Calculated properties

At the rev-vdW-DF2 level, h-BN (+0.8% uniaxial strain along [1-100]) shows an energy difference ΔE with respect to the unstrained lattice of 1.426 meV per atom and a uniaxial stress (tension positive) of 6.602 GPa. According to DFT (LDA), orthorhombic Sc2InN3 [Immm] (remark: doubtful) has a hole eff. mass (directional harmonic avg.) of 0.574 m_0. At the TPSS level, Heusler Cu2CoSn shows a mean density of states in a window of roughly ±0.2 eV centred on EF of 0.661 states/eV per atom, a Fermi velocity averaged over the Fermi surface of 3.927 10⁵ m/s, a spin polarization ratio near the Fermi energy of -49.54 % and a largest local magnetic moment (spin contribution) of 1.352 μB. At the DFT-HSE06 level, an isolated sheet of Sc2SeTe2 (+2.4% uniaxial strain in its plane, at right angles to a shortest lattice vector, other dimensions held) shows a computed band gap of 1.4 eV. According to AM05, rock-salt TaC [Fm-3m] has a mean density of states in a window of roughly ±0.2 eV centred on EF of 0.311 states/eV per atom and a Fermi velocity averaged over the Fermi surface of 9.648 10⁵ m/s. According to DFT-PBEsol, alpha-Sn [Fd-3m] has an average volume per atom of 35 Å³ per atom. In the lab, Sn (Fd-3m) shows a volume of 34.19 Å³/atom (diffraction). According to DFT-PBE, ZrTe [P-6m2] (+0.75% biaxial strain in the (0001) plane) has a lattice parameter a of 3.814 Å, a c of 3.855 Å, a ρ of 7.484 g/cc, an average nearest-neighbor distance ⟨dNN⟩ of 2.926 Å, a shortest Zr nearest-neighbour distance of 2.926 Å and a first-shell Zr bond distance (max.) of 2.926 Å. Experimentally, unstrained ZrTe (P-6m2) has a = 3.764, c = 3.86 Å (295 K, powder X-ray diffraction). At the MACE-MPA-0+D3(BJ) (machine-learned potential) level, monoclinic In2GaAlO6 [Cm] shows an average volume per atom of 12 Å³ per atom. According to DFT-r2SCAN, BaPtSb [P-6m2] (remark: without LO-TO splitting) has an ω_max(Γ) of 173 cm^-1. At the DFT-PBEsol level, monoclinic Sc2TaNbO8 [P2] (-0.75% uniaxial strain along [001]) shows an average volume per atom of 11 Å³ per atom. According to PBE+U, orthorhombic Ag2MnGe2O6 [Fdd2] has a net spin moment of 0.5 μ_B/atom. At the rigid-ion Morse (force field) level, orthorhombic ZrGeO4 [Cmmm] shows an average volume per atom of 11 Å³ per atom. As measured, ZrGeO4 (I41/a) has a volume of 10.41 Å³/atom (diffraction). According to PET-MAD-S 1.6 (machine-learned potential), LiInIr4O8 [F-43m] (+1% biaxial strain in the (001) plane) has an energy difference ΔE with respect to the unstrained lattice of 1.217 meV per atom and a direction-averaged in-plane stress σip (positive for tension) of 1.643 GPa. At the DFT-PBEsol level, rhombohedral Zr4WC5 [R-3m] (-3% uniaxial strain along [0001]) shows a mean density of states in a window of roughly ±0.2 eV centred on EF of 0.235 states/eV per atom, an energy difference ΔE with respect to the unstrained lattice of 14.06 meV per atom and a uniaxial stress (tension positive) of -12.29 GPa. According to DFT (LDA), an isolated sheet of WSeTe (+1.2% biaxial strain in its plane) has an energy difference ΔE with respect to the unstrained lattice of 3.542 meV per atom and a mean in-plane 2D stress (positive = tensile) of 1.571 N/m. According to DFT-PBEsol, rhombohedral Co3Sn2S2 [R-3m] (spins ferromagnetic) has an average volume per atom of 15 Å³ per atom. Experiment gives Co3Sn2S2 (R-3m) a volume of 15.54 Å³/atom (diffraction). At the SevenNet-l3i5 (machine-learned potential) level, tetragonal La2O3 [P-4m2] shows a compression modulus of 99 GPa. When La2O3 (P-3m1) is measured, the bulk modulus is 102 GPa (powder, high-pressure X-ray diffraction). At the PET-OMat-S (machine-learned potential) level, rutile GeO2 (+1.5% uniaxial strain along [110]) shows an energy difference ΔE with respect to the unstrained lattice of 2.303 meV per atom and a uniaxial stress (tension positive) of 4.923 GPa. According to DFT (LDA), AlTaO4 [I-4m2] has an elastic modulus C33 of 236.3 GPa, an elastic modulus C44 of 55.75 GPa, a ν_VRH of 0.336, a longitudinal acoustic velocity (polycrystalline average) of 6.698 km/s, a polycrystalline transverse sound velocity of 3.329 km/s and a Debye characteristic temperature from elastic data of 496.3 K. According to rev-vdW-DF2, rhombohedral B6N5P [R32] has an average volume per atom of 10 Å³ per atom. According to DFT-PBE, monoclinic PtNi3 [C2/m] (+1% uniaxial strain along [001], other dimensions held) has a mean density of states in a window of roughly ±0.2 eV centred on EF of 1.583 states/eV per atom, a spin polarization ratio near the Fermi energy of -73.43 %, a largest local magnetic moment (spin contribution) of 0.745 μB, an energy difference ΔE with respect to the unstrained lattice of 1.296 meV per atom and a uniaxial stress (tension positive) of 3.290 GPa. At the DFT-PBE level, hexagonal AuNi3In2 [P-6m2] shows a formation energy per atom of -0.1 eV atom⁻¹. According to DFT-PBEsol, monoclinic Bi4NO4I [C2/m] has a lattice parameter a of 12.07 Å, a lattice constant b of 3.634 Å, a c of 8.601 Å, a ρ of 9.356 g/cc, an average nearest-neighbor distance ⟨dNN⟩ of 2.331 Å and a β angle of the conventional unit cell of 101.7 degrees. According to GFN1-xTB (tight binding), trigonal In3GaN4 [P3m1] (+1.6% uniaxial strain along [0001]) has an energy difference ΔE with respect to the unstrained lattice of 1.516 meV per atom and a uniaxial stress (tension positive) of 1.888 GPa. At the DFT (LDA) level, GaTe [R3m] (remark: doubtful: it includes the strain energy of another functional's geometry) shows a formation energy per atom of -0.3 eV atom⁻¹. In experiments on GaTe (C2/m), the formation enthalpy is -0.40835 eV/atom (298 K, calorimetry). According to PBEsol+D3, trigonal InGaN2 [P3m1] has a minimum optical phonon frequency ω_min at the Γ point (imaginary modes negative) of 101.0 cm^-1. According to PW91, orthorhombic Ca3PbF8 [Cmmm] has a computed band gap of 5.1 eV. At the DFT-PBEsol level, L12 ScGa3 [Pm-3m] shows a minimum optical phonon frequency ω_min at the Γ point (imaginary modes negative) of 134.5 cm^-1. According to DFT-r2SCAN, B1 ScS has an average volume per atom of 18 Å³ per atom. Measurements on ScS (Fm-3m) find a volume of 17.23 Å³/atom (diffraction). According to optB88-vdW, SiO2 [Pccn] (remark: doubtful) has a hole eff. mass (directional harmonic avg.) of 2.198 m_0. At the DFT-PBEsol level, rhombohedral Al3GaO6 [R3] (+1% biaxial strain in the (0001) plane) shows a lattice parameter a of 4.881 Å, a c of 13.05 Å, a ρ of 4.565 g/cc, an average nearest-neighbor distance ⟨dNN⟩ of 1.884 Å, a shortest O nearest-neighbour distance of 1.878 Å and a first-shell O bond distance (max.) of 2.104 Å. According to WC, orthorhombic HfNbTi2O8 [Cmm2] (+1.5% shear strain between [100] and [001]) has a net spin moment of 0.0 μ_B/atom.